Computed values

CdMn2GeO6 (space group P-3m1) by DFT (PBEsol) → DOS within ~0.2 eV of EF 0.344 states/eV per atom, near-EF spin polarization -7.34 %, highest spin moment of any atom 2.669 μB
SnPtTe4 (space group P2/m), -3% biaxial strain parallel to (010), zero out-of-plane strain by DFT (LDA) (remark: doubtful) → DOS within ~0.2 eV of EF 0.380 states/eV per atom
TiNbCo4Al2 (space group Pmm2), uniaxially strained by +2% along [001] by DFT (r2SCAN) → DOS within ~0.2 eV of EF 0.871 states/eV per atom
NiAl (space group R-3m), started as CuPt type by AM05 → DOS within ~0.2 eV of EF 0.409 states/eV per atom, average band velocity magnitude at EF 6.088 10⁵ m/s, GH 70.74 GPa, Hill-averaged Young's modulus 184.8 GPa, stiffness matrix element C11 252.8 GPa, stiffness matrix element C12 107.5 GPa [observed: NiAl (Pm-3m): shear modulus 71.5 GPa (polycrystal, 295 K); NiAl (Pm-3m): Young's modulus 184 GPa (293 K)]
WMoCuAl5 (space group P4/mmm) by DFT (LDA) (remark: doubtful) → DOS within ~0.2 eV of EF 0.119 states/eV per atom
La2NiSnO6 (space group P4/mmm), external pressure of 6 GPa by rev-vdW-DF2 → DOS within ~0.2 eV of EF 0.155 states/eV per atom, near-EF spin polarization 7.84 %, highest spin moment of any atom 0.526 μB
ZrTi2Hf2N5 (space group R3m) by DFT (PBEsol) → DOS within ~0.2 eV of EF 0.344 states/eV per atom
hcp Sn (space group P63/mmc) by DFT (PBE) → DOS within ~0.2 eV of EF 0.555 states/eV per atom
1T-PtSe2 (space group P-3m1) by DFT (r2SCAN) → DOS within ~0.2 eV of EF 0.198 states/eV per atom
Ag, external pressure of 7.5 GPa by revPBE → DOS within ~0.2 eV of EF 0.265 states/eV per atom, average band velocity magnitude at EF 14.14 10⁵ m/s, Drude ħω_p (rms average over x, y and z) 9.154 eV, ρ0λ averaged over transport directions 8.442 10⁻¹⁶ Ω m² [observed: Ag (Fm-3m) at ambient pressure: plasma energy 9 eV (approximate, Drude plasma energy)]
HfTiCSi (space group R3m), +3% biaxial strain parallel to (0001) by SCAN → DOS within ~0.2 eV of EF 0.430 states/eV per atom, average band velocity magnitude at EF 4.810 10⁵ m/s
MgW (space group Cmmm) by DFT (PBE) → DOS within ~0.2 eV of EF 0.537 states/eV per atom
TiTa4Ru5 (space group P4/mmm) by DFT (PBEsol) → DOS within ~0.2 eV of EF 0.879 states/eV per atom
B2 CoAl (space group Pm-3m) by DFT (r2SCAN) → DOS within ~0.2 eV of EF 0.360 states/eV per atom, average band velocity magnitude at EF 3.276 10⁵ m/s
CoPt (space group Pm-3m) by DFT (r2SCAN) → DOS within ~0.2 eV of EF 0.772 states/eV per atom, average band velocity magnitude at EF 4.396 10⁵ m/s, near-EF spin polarization -77.22 %, highest spin moment of any atom 2.214 μB [observed: CoPt (CuAuI type, P4/mmm): ordered moment 1.6 μB (for Co, atomically ordered)]
ZrSnS2Se2, ultrathin sheet, biaxial in-plane strain ε = -1% by DFT (PBEsol) → DOS within ~0.2 eV of EF 0.163 states/eV per atom, strain-induced change in total energy 1.969 meV atom⁻¹, mean in-plane 2D stress (positive = tensile) -0.780 N/m